| formula | space group | system | functional | remark | result | measured |
|---|---|---|---|---|---|---|
| SiC | P3m1 | - | HSE06 hybrid DFT | - | calculated largest E_g near the Fermi energy 2.634 eV; calculated occupied-unoccupied gap 2.634 eV | SiC (4H, P63mc): band gap = 3.27 eV |
| CoPtCu | #99 | - | r2SCAN+rVV10 | - | net magnetic moment μ 0.7 μ_B/atom | - |
| LiNbCoAl | #216 | - | r2SCAN+rVV10 | - | calculated band gap E_g 0.7 eV | - |
| Pd2Cu5 | #12 | - | EAM (force field) | - | average volume per atom 13 Å^3/atom | - |
| ordered Sn0.5Ge0.5S0.75Se1.25 | #6 | 2D slab, number of layers: 3 | rVV10 | - | cleavage energy E_cl 0.4 J/m^2 | - |
| OsRuP4 | P2/m | - | r2SCAN meta-GGA | - | conduction-band effective mass 0.77 m₀ | - |
| Pd3AgCu2 | #164 | (10-10) facet, t_film = 7.1 Å | r2SCAN+SOC | - | electronic DOS in a window of about ±0.2 eV centered on the Fermi energy 0.626 states/eV per atom | - |
| 1T-TaSe2 | - | - | HSE06+D3(BJ) | - | average volume per atom 20 Å^3/atom | TaSe2 (P63/mmc): volume = 21.75 Å³/atom (diffraction) |
| ordered Hf0.5Zr0.5O2 | #31 | - | rMS-RPBEl | doubtful: it includes the strain energy of another functional's geometry | energy of mixing ΔE_mix (reference states: HfO2 and ZrO2, both in space group Pnma) 1.272 meV per atom | - |
| Ca2PdH4 | #139 | - | r2SCAN meta-GGA | - | average volume per atom 12 Å^3/atom | - |
| Au5Ag6Ga | #71 | (001) facet, t_film = 17.9 Å | HSE06 hybrid DFT | - | work function Φ 4.5 eV | - |
| ordered Mg0.25Cd0.125Zn0.625O | #156 | neutral vacancy on the cadmium sublattice, supercell size: 64 atoms, reference: pure elements | DFT (PBEsol) | doubtful: a reported test of magnetic order or of stability may not show what is said of it | E_form 4.3 eV | - |
| YScIn2N4 | Cmmm | neutral O interstitial, 32-atom cell, from the pure elements | DFT (PBEsol) | - | E_form 0.1 eV | - |
| Au2Ag2SnBi | #107 | neutral gold antisite on the bismuth site, 30 atoms/cell | DFT-LDA | - | electronic DOS in a window of about ±0.4 eV centered on the Fermi energy 0.359 states/eV per atom | - |
| LaCu4AsP2 | P4/nmm | neutral Cu interstitial, 32-atom cell | HSE06 hybrid DFT | - | electronic DOS in a window of about ±0.4 eV centered on the Fermi energy 0.098 states/eV per atom | - |
| K3OBr | #127 | (100) facet, t_film = 14.5 Å | mBEEF | doubtful: it includes the strain energy of another functional's geometry | surface energy 0.3 J/m^2 | - |
| Cu4Mg2TiSnS2Te6 | #8 | - | GAM | doubtful: it includes the strain energy of another functional's geometry | heat of formation -0.2 eV per atom | - |
| Y5CS5 | P-1 | neutral Y vacancy (site 3 of 3), 33-atom cell | DFT-LDA | - | electronic DOS in a window of about ±0.4 eV centered on the Fermi energy 0.059 states/eV per atom | - |
| heazlewoodite-type Ni3Se2 | - | (10-10) facet, t_film = 8.6 Å | HSEsol | - | work function Φ 5.2 eV | - |
| SrScP | #129 | (100) facet, t_film = 22.9 Å | r2SCAN+SOC | - | surface energy 0.8 J/m^2 | - |
| NaGeSbO5 | #15 | nitrogen atom occupying an oxygen lattice site (site 2 of 3), sublattice concentration 1/20 | N12 | - | calculated largest E_g near the Fermi energy 1.165 eV; calculated occupied-unoccupied gap 1.165 eV | - |
| ordered Hf0.75Zr0.25Cl2 | #8 | - | DFT-LDA | doubtful | hole effective mass (harmonic mean over directions) 0.566 m₀ | - |
| Li3ZnSc8Ni4 | #139 | - | PBEsol+DMFT | - | largest local d moment surviving at long times in the paramagnet 0.057 μB; largest instantaneous d-electron local moment 1.026 μB; quasiparticle mass renormalization 1.067 | - |
| ordered Ga0.5Al0.5N | #129 | neutral hydrogen in an interstitial position, supercell size: 32 atoms, reference: pure elements | DFT-LDA | doubtful: it includes the strain energy of another functional's geometry | E_form 2.3 eV | - |
| CdAs2 | Pna21 | - | r2SCAN+rVV10 | - | calculated largest E_g near the Fermi energy 1.258 eV; calculated occupied-unoccupied gap 1.258 eV | CdAs2 (tetragonal, I4122): band gap = 1.0 eV |
| Ta2AuAl | #123 | - | HSE06 hybrid DFT | - | electronic DOS in a window of about ±0.2 eV centered on the Fermi energy 0.403 states/eV per atom; Fermi velocity averaged over the Fermi surface 5.532 10⁵ m/s | - |
| Y2ZrAs3 | #139 | - | DFT-LDA | - | calculated band gap E_g 0.0 eV | - |
| MoRu2Ni2 | #107 | lead atom occupying a molybdenum lattice site, sublattice concentration 1/5 | HISS | - | electronic DOS in a window of about ±0.4 eV centered on the Fermi energy 0.700 states/eV per atom | - |
| Ti2WMoC3 | #1 | niobium atom occupying a molybdenum lattice site, sublattice concentration 1/4 | MS0 | - | electronic DOS in a window of about ±0.4 eV centered on the Fermi energy 0.352 states/eV per atom | - |
| Bi2Ge3O9 | P63/m | Ti substituting for Bi, 1 in 4 | r2SCAN+D3(BJ) | - | calculated largest E_g near the Fermi energy 2.351 eV; calculated occupied-unoccupied gap 1.233 eV | - |
| La3Au3As2PH3 | #146 | - | r2SCAN meta-GGA | - | hole effective mass (harmonic mean over directions) 0.255 m₀; shear modulus (VRH average) 46.72 GPa; E_Hill 118.6 GPa; energy of mixing ΔE_mix (reference states: LaAuAsH and LaAuPH, both in space group P3m1) -3.054 meV per atom; Hill-averaged Poisson ratio 0.269; polycrystalline longitudinal sound velocity 4.069 km s⁻¹ | - |
| ordered Hf0.5Ti0.5F3 | #225 | - | r2SCAN meta-GGA | - | a-axis length 8.181 Å | - |